We ran GGA-PBE on ordered Fe2As0.5P0.5 (space group No. 99) (remark: not the ground state) and found that its density of states within about 0.4 eV of the Fermi level is 0.967 states/eV per atom and its largest spin moment on one atom is 2.367 μB.

When the (110) face of Sc2PtLi (space group No. 225) (9.3 Å film) is calculated with GGA-PBE, the surface energy is 1.24 J/m2.

We ran GGA-PBEsol on the (001) face of Ni3Al4 (space group No. 12) (4.5 Å film) and found that its mean distance to the nearest neighbour is 2.377 Å, its distance between the film's outermost nuclei is 2.861 Å and its shortest distance between two atoms is 2.372 Å.

When NiAs-type SnCu is calculated with PET-OMAD-S (machine-learned potential), the energy of formation is -0.06 eV/atom.

We ran r²SCAN on germanium incorporated on the nitrogen sublattice (Ge_N) in zinc-blende indium(III) nitride (1 in 16) and found that its substitution energy is 3.02 eV.

As measured, TiO2 (P42/mnm) has a volume of 10.39 Å³/atom (diffraction). We ran PET-MAD-S 1.6 (machine-learned potential) on α-PbO2-type titania and found that its volume is 10.2 Å³/atom.

When AgGaSeS (space group No. 24) is calculated with SevenNet-l3i5+D3(BJ) (machine-learned potential), the volume is 22.9 Å³/atom.

We ran LDA on silicon incorporated on the gallium sublattice (Si_Ga) in InGa2As2Sb (space group No. 8) (under -1% of biaxial strain in the (001) plane (on the ordered crystal's own axes), 1 in 10) (remark: doubtful: it includes the strain energy of another functional's geometry) and found that its substitution energy is 1.00 eV.

Experiment gives Na2O (Fm-3m) a = 5.56 Å (fcc, 298 K) and a density of 2.395 g/cm³. We ran GGA-PBEsol on antifluorite disodium oxide and found that its lattice constant a is 5.532 Å, its density is 2.432 g/cm³, its mean distance to the nearest neighbour is 2.395 Å and its shortest distance between two atoms is 2.395 Å.

When Ge2SSe (space group P21/m) is calculated with rev-vdW-DF2, the mean spacing of the layers is 5.396 Å.

We ran PBE+D3(BJ) on a neutral zinc interstitial (Zn_i) in ordered Mg0.5Zn0.5O (space group No. 31) (32-atom cell, from the pure elements) (remark: doubtful: it includes the strain energy of another functional's geometry) and found that its defect formation energy is 3.39 eV.

We ran GGA-PBEsol on a neutral zirconium antisite on the hafnium site (Zr_Hf) in Hf3ZrNb4N8 (space group No. 187) (32-atom cell, from the pure elements) and found that its defect formation energy is -0.12 eV.

Experimentally, Hf0.5Ti0.5O2 (orthorhombic, Pbcn) has an optical gap of 3.42 eV (nanostructure, nanocrystalline sputtered film, allowed indirect transition, optical transmission). When ordered Hf0.5Ti0.5O2 (space group No. 7) is calculated with HSE03, the calculated band gap is 4.23 eV.

We ran PET-OMAD-S (machine-learned potential) on Sn3Si4 (space group No. 160) and found that its energy of formation is 0.18 eV/atom.

We ran GGA-PBEsol on the (001) face of wolframite-type magnesium tungsten oxide (10.0 Å film) (remark: doubtful: it includes the strain energy of another functional's geometry) and found that its surface energy is 1.28 J/m2.

We ran rVV10 on Sb substituting for Ge (site 2 of 2) in SnPbGe2Se4 (space group Pm) (under +2.25% of biaxial strain in the (001) plane (on the ordered crystal's own axes), 1 in 8) and found that its lattice constant a is 4.625 Å, its lattice constant b is 4.242 Å, its lattice constant c is 11.51 Å, its mean distance from the doped site to its 3 nearest neighbours is 2.826 Å and its change in volume per atom is 0.231 %.

We ran GGA-PBE on Ti substituting for Ga in LiGaTe2 (space group R3m) (1 in 7) (remark: doubtful: it includes the strain energy of another functional's geometry) and found that its substitution energy is -0.06 eV.

We ran GGA-PBE on the (010) face of ordered Ta0.5Nb0.5P2 (space group No. 8) (6.6 Å film) and found that its calculated band gap is 0.00 eV.

We ran GGA-PBE on the (100) surface of W3Ge2Si4 (space group C2/m) (17.8 Å film) and found that its density of states within about 0.2 eV of the Fermi level is 0.313 states/eV per atom.

When the (11-20) face of millerite (nickel monosulfide) (9.4 Å film) is calculated with LDA, the work function is 5.27 eV.

We ran r²SCAN on a neutral vacancy on the tantalum sublattice (V_Ta) (next to 4 Ge, 2 Si and 6 Ta) in ordered TaSi0.5Ge0.5 (space group No. 25) (32-atom cell) and found that its mean outward shift of the defect site's first shell of neighbours is -0.082 Å and its largest shift of a host atom is 0.193 Å.

We ran GGA-PBE on the (110) face of Heusler Ni2MnSn (4.3 Å film) and found that its mean distance to the nearest neighbour is 2.516 Å, its distance between the film's outermost nuclei is 2.662 Å and its shortest distance between two atoms is 2.469 Å.

When a sheet of WSSe (space group P-3m1) (1 layer) is calculated with LDA, the hole mass (harmonic mean over directions) is 0.473 m_e.

When a neutral antimony antisite on the arsenic site (Sb_As) in In2GaAs2Sb (space group No. 8) (30-atom cell) is calculated with GGA-PBE, the mean outward shift of the defect site's first shell of neighbours is 0.135 Å and the largest shift of a host atom is 0.143 Å.

When a neutral titanium interstitial (Ti_i) in Ti3Ta3Al2C4 (space group No. 164) (48-atom cell, from the pure elements) is calculated with GGA-PBEsol (remark: doubtful), the defect formation energy is 3.05 eV.

We ran PBE+D3(BJ) on a sheet of LiSbSe2 (space group No. 129) (2 layers) and found that its cleavage energy is 0.58 J/m2.

When WSeTe (space group Imm2) is calculated with optB86b-vdW, the calculated smallest direct gap is 1.013 eV.

We ran GGA-PBE on the (010) face of NbW (space group No. 65) (15.9 Å film) and found that its calculated band gap is 0.00 eV.

When SrMg2Ag (space group No. 123) is calculated with MACE-MPA-0 (machine-learned potential), the volume is 26.6 Å³/atom.

We ran PET-MAD-S 1.6 (machine-learned potential) on the (110) face of tetragonal silver indium diselenide (6.4 Å film) and found that its surface energy is 0.35 J/m2.

We ran GGA-PBEsol on lead incorporated on the tantalum sublattice (Pb_Ta) (site 1 of 2) in Hf2Ta3NbC6 (space group No. 10) (1 in 6) and found that its substitution energy is 7.53 eV.

We ran GGA-PBE on the (010) face of ordered NiGe0.5Si0.5 (space group No. 26) (17.2 Å film) and found that its work function is 4.33 eV.